Computed values

Crystal & Symmetry & System & Method & Remark & Result & expt. \\
\hline
Sn15SiH64 & P1 & (001) surface & r²SCAN+rVV10 & perhaps lowered by a distortion & E$_{surf}$ 0.11 J/m2 & - \\
MgCr2S4 & Fd-3m & - & r2SCAN meta-GGA & - & max. atomic moment 2.80 Bohr magnetons; μ$_{0M}$ 0.53 T; energetic preference for ferromagnetism over the lowest-lying alternative ordering 9 meV per magnetic atom & - \\
Na$_{5}$AgGe$_{2}$S$_{7}$ & C2/c & - & r2SCAN meta-GGA & - & shear modulus G 14 GPa; Young's modulus (Y) 37 GPa & - \\
Hf$_{2}$IrN$_{2}$ & I4/mmm & (001) slab & r2SCAN meta-GGA & - & E$_{surf}$ 1.62 J/m2 & - \\
Hf$_{3}$Pd$_{4}$As$_{4}$ & Pm & - & r2SCAN meta-GGA & - & average volume per atom 17.9 Å^3/atom & - \\
Sc$_{3}$RhO$_{6}$ & R-3 & Ir atom occupying a Rh lattice site & r²SCAN, against HSE06's band edges & - & donor CTL below the CB minimum 2.79 eV; E$_{A}$ − E$_{V}$ 2.96 eV; ionization energy of the deepest defect level, measured from the nearer band edge 1.06 eV & - \\
Hf$_{4}$AuC$_{2}$N & R-3m & - & DFT (PBEsol) & - & shear modulus G 127 GPa; Young's modulus (Y) 318 GPa & - \\
arsenopyrite-type FeAsTe & - & (010) slab, non-spin-polarized & r²SCAN+rVV10 & - & E$_{surf}$ 1.32 J/m2 & - \\
Zr$_{3}$TaZn$_{8}$ & R3m & - & r2SCAN meta-GGA & - & bulk modulus B 125 GPa & - \\
Zr$_{4}$Pt$_{2}$N & Fd-3m & - & r2SCAN meta-GGA & - & density ρ 10.43 g/cm3; E$_{hull}$ (compound itself excluded from the hull) 1 meV/atom; cohesive energy per atom 6.86 eV atom⁻¹; N(E$_{F}$) 0.20 per eV per atom & - \\
NdNi4Ga6 & P-6m2 & (11-20) surface, no spin & r2SCAN meta-GGA & - & work function φ 4.26 eV & - \\
Zr4CN3 & R-3m & - & r2SCAN meta-GGA & - & density ρ 7.05 g/cm3; E$_{hull}$ (compound itself excluded from the hull) 14 meV/atom; cohesive energy per atom 7.31 eV atom⁻¹; N(E$_{F}$) 0.29 per eV per atom & - \\
8H-silicon carbide & - & (11-20) slab & r²SCAN+rVV10 & - & ionization energy 5.60 eV & SiC (cubic, F-43m): ionisation energy 7 eV (photoemission threshold) \\
MnB11S12O54 & P1 & - & r²SCAN+rVV10 & - & bulk modulus B 37 GPa & - \\
Gd$_{3}$Ni$_{6}$In$_{2}$ & Im-3m & (111) slab & r2SCAN meta-GGA & perhaps lowered by a distortion & E$_{surf}$ 1.29 J/m2 & - \\
In$_{2}$HfS$_{3}$ & P2$_{1}$/m & - & HSE06 hybrid DFT & - & calculated E$_{g}$ (direct) 0.69 eV; calculated band gap in the presence of spin-orbit coupling 0.11 eV & - \\
Ag2MgIn2S5 & C2221 & - & r2SCAN meta-GGA & - & ε$_{∞}$ (r2SCAN) 5.77 & - \\
Au$_{3}$Ga(NO$_{2}$)$_{4}$(NO$_{3}$)$_{16}$ & P-1 & (100) slab & r²SCAN+rVV10 & - & E$_{surf}$ 0.22 J/m2 & - \\
ScZrSb & P4/nmm & (001) slab & r2SCAN meta-GGA & - & E$_{surf}$ 0.86 J/m2 & - \\
Pd$_{3}$Zn & I4/mmm & neutral Pd vacancy defect & r²SCAN with the RPA's correction & - & Pd vacancy formation energy with RPA correction 1.24 eV & - \\
SrZn$_{2}$As$_{2}$ & P-3m1 & - & derived from HSE06, and from the study of doping limits (r²SCAN, against HSE06's band edges) & - & energy difference between the n-type and p-type doping limits 2.05 eV & - \\
Ba(VO)$_{2}$(PO$_{4}$)$_{2}$ & Cc & - & r²SCAN+U & the magnetic order is undecided & max. atomic moment 0.73 Bohr magnetons; μ$_{0M}$ 0.00 T; energetic preference for ferromagnetism over the lowest-lying alternative ordering -1 meV per magnetic atom & - \\
B2 LuAu & Pm-3m & - & r2SCAN meta-GGA & - & average volume per atom 21.6 Å^3/atom & volume 21.35 Å³/atom (diffraction) \\
magnesium germanium arsenide & I-42d & Rh atom occupying a Ge lattice site & r²SCAN, against HSE06's band edges & - & donor CTL below the CB minimum 0.91 eV; E$_{A}$ − E$_{V}$ 1.00 eV; ionization energy of the deepest defect level, measured from the nearer band edge 0.59 eV & - \\